First-principles data

Q: What does PET-OMat-S (machine-learned potential) give for HfTiMoN3 [P3m1] (-3% biaxial strain in the (11-20) plane)?
A: The volume is 10.3 Å³ per atom.

Task: estimate the EAM (force field) result for Ni$_3$Fe [#139] (under biaxial strain of -2.4% in the (001) plane).
Answer: volume 10.3 Å³ per atom
Experiment gives unstrained Ni3Fe (Pm-3m) a volume of 11.14 Å³/atom (diffraction).

Task: estimate the DFT-PBEsol result for CdZn$_5$S$_6$ [#156].
Answer: volume 20.1 Å³ per atom

Q: What does PBE+D3(BJ) give for ordered WS$_{1.75}$Se$_{0.25}$ [#156]?
A: The volume is 17.7 Å³ per atom.

Q: What does SevenNet-0 (machine-learned potential) give for NbMoCo$_4$ [#216]?
A: The volume is 12.5 Å³ per atom.

Q: What does DFT (LDA) give for sphene (CaTiSiO$_5$) [#15] (under biaxial strain of +4.5% in the (100) plane)?
A: The volume is 11.9 Å³ per atom.
Measurements on unstrained CaTiSiO5 (C2/c) find a volume of 11.43 Å³/atom (diffraction).

Q: What does PET-OMAD-S (machine-learned potential) give for LiZrPt2 [Fm-3m] (at 2 GPa)?
A: The volume is 15.7 Å³ per atom.

Task: estimate the DFT (r2SCAN) result for HgZnSTe [#25].
Answer: volume 26.9 Å³ per atom

Task: estimate the MACE-MPA-0+D3(BJ) (machine-learned potential) result for MgZn$_6$O$_7$ [#12] (-1.2% [010] uniaxial strain).
Answer: volume 9.8 Å³ per atom

Q: What does DFT (r2SCAN) give for IrCu$_2$Al$_3$ [#42]?
A: The volume is 13.7 Å³ per atom.

Task: estimate the SevenNet-0 (machine-learned potential) result for cubic SrZrO$_3$.
Answer: volume 14.8 Å³ per atom
As measured, SrZrO3 (Pnma) has a volume of 13.79 Å³/atom (diffraction).

Q: What does PBE+D3(BJ) give for TiS2 [P-3m1]?
A: The volume is 17.9 Å³ per atom.
Measurements on TiS2 (P-3m1) find a volume of 19.14 Å³/atom (diffraction).

Task: estimate the DFT-PBEsol result for InMnF$_3$ [#160].
Answer: volume 15.2 Å³ per atom

Q: What does PET-OMat-S (machine-learned potential) give for wurtzite AlN [P63mc] (+0.8% biaxial strain in the (11-20) plane)?
A: The volume is 10.8 Å³ per atom.
Measurements on unstrained AlN (P63mc) find a volume of 10.43 Å³/atom (diffraction).

Task: estimate the DFT-PBEsol result for rocksalt SnTe [#225] (under biaxial strain of +2% in the (110) plane).
Answer: volume 31.7 Å³ per atom
Experiment gives unstrained SnTe (Fm-3m) a volume of 31.55 Å³/atom (diffraction).

Q: What does DFT-PBEsol give for wurtzite BeSe?
A: The volume is 16.9 Å³ per atom.